First-principles data

C1b MnPtSb by DFT (r2SCAN) -> elastic Debye temperature 229.1 K
monoclinic AlAs6In7Sb2 [Pm] by PET-OMat-S (machine-learned potential) -> elastic Debye temperature 228.5 K
orthorhombic AsGaInSb [Pmm2] by DFT (PBE) -> elastic Debye temperature 236.3 K
tetragonal Si3Sn [P-4m2] by DFT (PBE) -> elastic Debye temperature 426.3 K
trigonal CuO2Zn [P3m1] by revPBE -> elastic Debye temperature 316.4 K
perovskite SrTaNO2 [I4/mcm] by PET-MAD-S 1.6 (machine-learned potential) -> elastic Debye temperature 546.0 K
W by DFT (PBEsol) -> elastic Debye temperature 377.3 K [observed: Debye temperature = 310 K (bcc, 298 K)]
tetragonal GeSi [I-4m2] by DFT (PBE) -> elastic Debye temperature 447.5 K
trigonal GaInN2 [P3m1] by DFT-LDA -> elastic Debye temperature 471.6 K
rhombohedral LiO2Sc [R-3m] by MACE-MPA-0 (machine-learned potential) -> elastic Debye temperature 674.3 K
face-centered cubic Re by DFT (PBE) -> elastic Debye temperature 405.0 K [observed: Re (P63/mmc): Debye temperature = 415 K (calorimetric, low-temperature specific heat)]
InGaAl2Sb4 [Cm] by PET-OMat-S (machine-learned potential) -> elastic Debye temperature 236.9 K
tetragonal C2TaV [P4/mmm] by DFT (r2SCAN) -> elastic Debye temperature 708.4 K
Cu2ScAlO4 [P2/m] by DFT (PBEsol) -> elastic Debye temperature 525.8 K
NaCl-type GaP by MACE-MPA-0 (machine-learned potential) -> elastic Debye temperature 430.8 K [observed: GaP (F-43m): Debye temperature = 446 K (300 K)]
Hf2N2Se [P-3m1], on the lattice of Hf2N2S by DFT (PBEsol) -> elastic Debye temperature 419.0 K
TiSi3C4 [P3m1] by GFN1-xTB (tight binding) -> elastic Debye temperature 767.2 K
YSb [F-43m] by PET-OMat-S (machine-learned potential) -> elastic Debye temperature 74.24 K
Cd3Mg3SSe5 [P3m1] by DFT (PBE) -> elastic Debye temperature 213.1 K
orthorhombic Ir2O8RuW [Cmmm] by DFT (PBE) -> elastic Debye temperature 450.8 K
GaAlP2 [R3m] by DFT-LDA -> elastic Debye temperature 485.9 K
tetragonal Ag2Cs2Se4Ti [P42/mcm] by DFT (PBEsol) -> elastic Debye temperature 173.6 K
rock-salt BeSe by GFN1-xTB (tight binding) -> elastic Debye temperature 559.6 K
CuAu-I ordered As2GaIn by PBE+D3 (remark: doubtful) -> elastic Debye temperature 264.0 K
monoclinic Al6As6GaP [Cm] by GFN1-xTB (tight binding) -> elastic Debye temperature 330.0 K
hexagonal AlO6ScY2 [P-6m2] by r2SCAN+rVV10 -> elastic Debye temperature 597.8 K
trigonal AlN3Sc2 [P-3m1] by DFT (r2SCAN) -> elastic Debye temperature 924.8 K
hexagonal PW [P-6m2] by DFT (PBEsol) -> elastic Debye temperature 476.6 K [observed: PW (Pnma): Debye temperature = 472 K (single crystal, calorimetric, low-temperature specific heat)]
hexagonal Al2Ca [P6/mmm], initial space group P6/mmm by DFT (PBE) -> elastic Debye temperature 469.8 K
WZ AsGa by DFT-LDA -> elastic Debye temperature 340.3 K [observed: AsGa (cubic, F-43m): Debye temperature = 344 K]
tetragonal NbZn [P4/mmm] by DFT (PBEsol) -> elastic Debye temperature 385.1 K
tetragonal Si2Ta [I4/mmm] by DFT (PBEsol) -> elastic Debye temperature 545.0 K [observed: Si2Ta (P6422): Debye temperature = 552 K (from elastic constants by resonant ultrasound spectroscopy)]